Simulation summary

Crystal; Symmetry; Case; Theory; Remark; Result; measured
MgLaHg2; Fm-3m, No. 225; -; PBEsol; -; "near-Fermi-level density of states (DOS, window half-width ≈ 0.2 eV) 0.500 states/eV per atom; average electron speed at the Fermi level 7.115 10⁵ m/s"; -
CaSrHf2O6; P4/mmm; at 10 GPa; HSE06@PBE; -; computed energy gap 5.7 eV; -
Mg3S2Se; P3m1; -; PBEsol; -; E_form -1.3 eV/atom; -
AlGaS2Te; Imm2, No. 44; -; LDA; doubtful: it includes the strain energy of another functional's geometry; E_form -0.8 eV/atom; -
InGa2Al2As5; Cm; +2% uniaxial strain along [010]; HSE06@PBE; -; computed lowest direct band-gap energy E_dir 1.107 eV; -
SnGe; C2/m; +4.5% biaxial strain in the (010) plane; GFN1-xTB (tight binding); -; atomic volume 20 Å³/atom; -
Sn3ZnO4; P4mm, No. 99; -; PBE+D3(BJ); -; atomic volume 17 Å³/atom; -
AgCrSe2; R3m; spins ferromagnetic; PBEsol; -; E_form -0.3 eV/atom; -
InAl3P2As2; Pmm2, No. 25; -; PBE; -; hole effective mass m_h* harmonically averaged over directions 0.250 m0; -
Lu3GaO6; R3, No. 146; with the lattice vectors of In3GaO6; r²SCAN; doubtful; hole effective mass m_h* harmonically averaged over directions 2.463 m0; -
SnGeSeTe; Pmn21, No. 31; ε_biax = +3% in the (010) plane; PBE0; -; computed lowest direct band-gap energy E_dir 1.556 eV; -
Sr3Co2Au6Sn3; C2/m, No. 12; -; PBE; -; atomic volume 23 Å³/atom; -
Cd2SbI; -; 2D sheet; HSE06; -; computed lowest direct band-gap energy E_dir 0.740 eV; -
W3MoS8; P-6m2; -1.5% biaxial strain in the (0001) plane; PBE+D3(BJ); -; perpendicular strain ε_⊥ along the (0001) normal 0.503 %; -
PdNiSi2; P21/m, No. 11; -; PET-OMat-S (machine-learned potential); -; lowest zone-centre optic mode frequency (negative when imaginary) 115.9 cm^-1; -
Ta2ZrN3; P-6, No. 174; -; PET-OMat-S (machine-learned potential); -; elastic tensor component C44 170.9 GPa; -
Zr2SiO3; P-6m2; -; MACE-MPA-0 (machine-learned potential); doubtful: it relaxed to a cell whose proportions differ from the given one's by over 8%; E_form -1.9 eV/atom; -
KAgPbN2; P-4m2, No. 115; -; PBE; -; near-Fermi-level density of states (DOS, window half-width ≈ 0.2 eV) 1.023 states/eV per atom; -
ordered Ta1.5Nb0.5O5; Pm, No. 6; -; LDA; -; "cell length a 3.851 Å; length of lattice vector b 3.807 Å; length of lattice vector c 12.90 Å; ρ 6.989 g/cm³; nearest-neighbor distance averaged over all atoms 1.895 Å; conventional unit cell angle β 90.10 deg"; -
ordered NbAs0.25P0.75; Pmm2, No. 25; +1.5% [010] uniaxial strain; PBE; -; computed energy gap 0.0 eV; -
CsPbSnBr5; Fmmm, No. 69; -; PBE; doubtful; electron effective mass 0.47 m0; -
Pb5Ge3O8; Cm, No. 8; -; LDA; -; hole effective mass m_h* harmonically averaged over directions 3.163 m0; -
Ba4MgZr5O15; Cmmm, No. 65; -; r2SCAN+rVV10; -; atomic volume 14 Å³/atom; -
alpha-Ta2C; P-3m1, No. 164; -; PET-MAD-S 1.6 (machine-learned potential); -; lowest zone-centre optic mode frequency (negative when imaginary) 108.5 cm^-1; -
FeCo3; P4/mmm, No. 123; -; PBEsol; -; atomic volume 11 Å³/atom; -
YSc2N3; P-3m1, No. 164; -; optB88-vdW; doubtful: it includes the strain energy of another functional's geometry; E_form -2.1 eV/atom; -
ZrMn6Sn6; P6/mmm; -; PBEsol; -; largest local magnetic moment (spin contribution) 2.253 μ_B; ordered moment 2.11 μB (powder, for Mn, 2 K, neutron diffraction)
CuCo2AlO4; C2/m, No. 12; ε_biax = +1.5% in the (001) plane; TPSS; -; "near-Fermi-level density of states (DOS, window half-width ≈ 0.2 eV) 0.315 states/eV per atom; energy difference ΔE with respect to the unstrained lattice 4.574 meV per atom; direction-averaged in-plane stress σ_ip (positive for tension) 5.178 GPa"; -
ScGe2BiSe5; P3m1, No. 156; ε_biax = +1% in the (0001) plane; rev-vdW-DF2; -; perpendicular strain ε_⊥ along the (0001) normal -0.942 %; -
CdZrO3; R3c, No. 161; ε_biax = -0.5% in the (10-10) plane; PBEsol; -; "hole effective mass m_h* harmonically averaged over directions 2.336 m0; energy difference ΔE with respect to the unstrained lattice 0.559 meV per atom; direction-averaged in-plane stress σ_ip (positive for tension) -1.188 GPa"; -
Fe2Pt3Ni3; P4mm, No. 99; ε_biax = -1.5% in the (001) plane; MACE-MPA-0 (machine-learned potential); -; atomic volume 13 Å³/atom; -
RuO2; P42/mnm; -; PBEsol; -; near-Fermi-level density of states (DOS, window half-width ≈ 0.2 eV) 0.545 states/eV per atom; -